DFT results

BiAgP₂Se₆ (R3̄); vdW-DF2; cell length a: 6.975 Å; c-axis lattice parameter: 41.614 Å; vs expt.: a = 6.652, c = 39.615 Å (293 K, diffraction)
Tl₂CdSnSe₄ (thallium cadmium tin selenide) (I4̄2m); PBE+D3; cell length a: 8.013 Å; c-axis lattice parameter: 6.883 Å; vs expt.: a = 8.048, c = 6.857 Å (X-ray diffraction)
YbB₆ (ytterbium boride) (Pm3̄m); PBE+D3; cell length a: 4.090 Å; vs expt.: a = 4.16 Å (cubic)
CuLa₃O₂S₃ (Pnma); BLYP; cell length a: 14.372 Å; b: 4.014 Å; c-axis lattice parameter: 12.863 Å; vs expt.: a = 14.032, b = 3.934, c = 12.521 Å (diffraction, on the paper's own axes)
LaB₆ (lanthanum boride) (Pm3̄m); rev-vdW-DF2; cell length a: 4.144 Å; vs expt.: a = 4.157 Å (296 K)
Gd-Pt compound GdPt₂ (Fd3̄m); PBE; cell length a: 7.726 Å; vs expt.: a = 7.635 Å (MgCu2 type, X-ray diffraction)
pyrite-type NiSe₂ (Pa3̄); r²SCAN-L; cell length a: 5.953 Å; vs expt.: a = 5.96 Å (pyrite)
YbAl2 (Fd-3m); vdW-DF2; cell length a: 7.960 Å; vs expt.: a = 7.884 Å (powder XRD)
BaB₆ (barium boride) (Pm3̄m); PBE0; cell length a: 4.256 Å; vs expt.: a = 4.289 Å (cubic)
GdC₂ (gadolinium carbide) (I4/mmm); rev-vdW-DF2; cell length a: 3.707 Å; c-axis lattice parameter: 6.258 Å; vs expt.: a = 3.718, c = 6.275 Å (diffraction)
monoclinic MoO2 (P21/c); PBE; cell length a: 5.582 Å; angle between the a and c axes: 120.23 °; vs expt.: a = 4.86, c = 2.79 Å (distorted rutile, rutile-type tetragonal cell of distorted structure, on the paper's own axes)
Tm₂ZnS₄ (thulium zinc sulfide) (Pnma); revTPSS; cell length a: 13.324 Å; b: 7.759 Å; c-axis lattice parameter: 6.261 Å; vs expt.: a = 13.308, b = 7.769, c = 6.285 Å (diffraction, on the paper's own axes)